Calculated properties

tetragonal ZnAc<sub>2</sub>O<sub>4</sub> in I4/mmm (+0.5% biaxial strain parallel to (001)) was studied in HSE06, where its calculated energy gap equals 2.49 eV.

orthorhombic Ta<sub>6</sub>NbWC<sub>4</sub>N<sub>4</sub> in Fmm2 (uniaxial strain ε = +1% along [010]) was studied in r²SCAN, where its electronic DOS in a window of about ±0.4 eV centered on the Fermi energy equals 0.426 states/eV per atom, its E<sub>strain</sub> equals 1.766 meV atom⁻¹ and its tension-positive uniaxial stress equals 5.023 GPa.

monoclinic Co<sub>2</sub>Ni<sub>3</sub> in C2/m was studied in PBEsol, where its mean atomic volume equals 10.4 Å^3/atom.

Within HSE06, tetragonal Ni<sub>12</sub>AlAs<sub>3</sub> in P4/mmm is found to have a mean atomic volume of 11.0 Å^3/atom.

Within HSEsol, tetragonal Sr<sub>4</sub>Zr<sub>3</sub>TiO<sub>12</sub> in P4/mmm (at a pressure of 2 GPa) is found to have a calculated energy gap of 3.29 eV.

Within PBEsol, hexagonal AuSn in P6/mmm is found to have a mean atomic volume of 23.7 Å^3/atom. In experiments on AuSn (P63/mmc), the volume is 22.35 Å³/atom (diffraction).

CaLaGa4 in F-43m (on the lattice of CaLaAl4) was studied in mBEEF, where its electronic DOS in a window of about ±0.2 eV centered on the Fermi energy equals 0.554 states/eV per atom.

orthorhombic ScNaSnS<sub>4</sub> in Imma was studied in PBEsol, where its G<sub>H</sub> equals 14.73 GPa, its aggregate Young's modulus Y (VRH) equals 40.54 GPa, its polycrystalline Poisson's ratio ν (Hill average) equals 0.376, its longitudinal acoustic velocity (polycrystalline average) equals 4.787 km/s and its shear sound speed (polycrystalline) equals 2.135 km/s.

monoclinic ScNaV<sub>2</sub>O<sub>7</sub> in C2 was studied in PET-OMat-S+D3(BJ) (machine-learned potential), where its lowest zone-centre optic mode frequency (negative when imaginary) equals 15.41 1/cm.

Within PBEsol+DMFT, VRe8 in I4/mmm (on the lattice of VW8) is found to have a long-time d-shell moment in the paramagnet (maximum over sites) of 0.176 μ_B, a highest instantaneous on-site magnetic moment of the d electrons of 1.754 μ_B and a mass enhancement m*/m of 1.034.

trigonal NbW<sub>2</sub>S<sub>3</sub>Se<sub>3</sub> in P3m1 was studied in PBEsol+DMFT, where its long-time d-shell moment in the paramagnet (maximum over sites) equals 0.220 μ_B, its highest instantaneous on-site magnetic moment of the d electrons equals 1.700 μ_B and its mass enhancement m*/m equals 1.125.

orthorhombic SbGaO<sub>3</sub> in Pnma was studied in r²SCAN, where its harmonic average of the effective mass of holes over crystal directions equals 2.425 m_e and its median optical transition energy equals 6.436 eV.

Within PET-OMAD-S (machine-learned potential), trigonal Na<sub>2</sub>PtC<sub>6</sub>N<sub>6</sub> in P-31m (+0.5% biaxial strain parallel to (0001)) is found to have a mean atomic volume of 17.4 Å^3/atom.

V3MoAl2C2 in P3m1 was studied in SCAN+rVV10, where its electronic DOS in a window of about ±0.2 eV centered on the Fermi energy equals 0.552 states/eV per atom.

Within HSE06, Hf3InP in Cmcm is found to have a calculated energy gap of 0.00 eV.

Within HSE06, rhombohedral CdGeO<sub>3</sub> in R3c (constrained to the ZnGeO<sub>3</sub> lattice) is found to have a strong-absorption edge at α = 10 × 10⁴ cm⁻¹ of 5.749 eV, an optical reflectivity at a wavelength of 589 nm of 10.21 %, a refractive index n (λ = 589 nm) of 1.939, an extinction coefficient at 589 nm of 0.000, a refractive index n (λ = 193 nm) of 2.260 and an extinction coefficient at 193 nm of 0.239.

Within BEEF-vdW, rhombohedral Mg<sub>4</sub>GaPb in R-3m is found to have an electronic DOS in a window of about ±0.4 eV centered on the Fermi energy of 0.354 states/eV per atom.

Within PBE0-1/3, cubic LiLuNiPb in F-43m (+1.5% biaxial strain parallel to (001)) is found to have a calculated E<sub>g</sub> (direct) of 1.410 eV.

BeHg4Se3S2 in Imm2 (at 2 GPa) was studied in HSE06, where its calculated energy gap equals 0.40 eV.

monoclinic Al<sub>4</sub>Te<sub>3</sub>O<sub>3</sub> in Cm was studied in MACE-MPA-0 (machine-learned potential), where its lowest zone-centre optic mode frequency (negative when imaginary) equals 47.00 1/cm.

Mg2SnCdSe4 in C2/m (+1.5% biaxial strain in the (010) plane, other dimensions held) was studied in GW (G0W0@PBEsol), where its calculated E<sub>g</sub> (direct) equals 2.102 eV.

Within HSE06+D3, monoclinic C<sub>16</sub>H<sub>28</sub>N<sub>2</sub>O<sub>2</sub>Zn in C2 is found to have a calculated E<sub>g</sub> (direct) of 3.959 eV.

monoclinic C<sub>4</sub>Se<sub>6</sub> in P2<sub>1</sub>/c was studied in CAM-B3LYP, where its calculated energy gap equals 4.46 eV.

Ca4Se3 in R-3m was studied in optPBE-vdW, where its ΔH<sub>f</sub> equals -1.78 eV per atom.